Formula	Space group	System	Method	Remark	WF [eV]	experiment
titanium dioxide	-	film with its surfaces parallel to the (100) planes, thickness ≈ 14 Å, Se substituted for the outermost O	DFT (PBEsol)	-	5.53	-
Ni2MnGa	-	film with its surfaces parallel to the (100) planes, thickness ≈ 8 Å, indexed as {110} in the underlying tetragonal cell, Re substituted for the outermost Mn	r2SCAN meta-GGA	doubtful	5.02	-
HfTi5N6	C2/m	(100) surface, 9.0 Å film	DFT (PBEsol)	-	3.24	-
W3Mo2	I4/mmm	(110) surface, 8.9 Å film	DFT (PBE)	-	4.44	-
Hf3Ti2N5	No. 12	(100) surface plane, film thickness 4.5 Å	DFT (PBE)	-	4.22	-
Zr2CoP	No. 11	(010) surface plane, film thickness 5.5 Å	RPBE	-	2.91	-
CoNiGe2Si2	No. 160	(11-20) surface plane, film thickness 3.9 Å	DFT (PBE)	-	4.54	-
dicalcium nitride	No. 166	(11-20) surface plane, film thickness 10.7 Å	DFT-LDA	-	2.52	Ca2N (R-3m): work function 2.6 eV (photoemission)
Ti	-	(0001) film, about 12 Å thick, with Cu for the outermost Ti	vdW-DF-cx	-	3.76	-
iridium oxide	No. 136	(100) surface plane, film thickness 4.5 Å	r2SCAN+rVV10	-	6.06	-
WMoSi4	No. 11	(010) surface plane, film thickness 4.5 Å	DFT (PBEsol)	-	4.48	-
Hf2ZrC3	No. 164	(10-10) surface plane, film thickness 5.7 Å	r2SCAN meta-GGA	-	4.11	-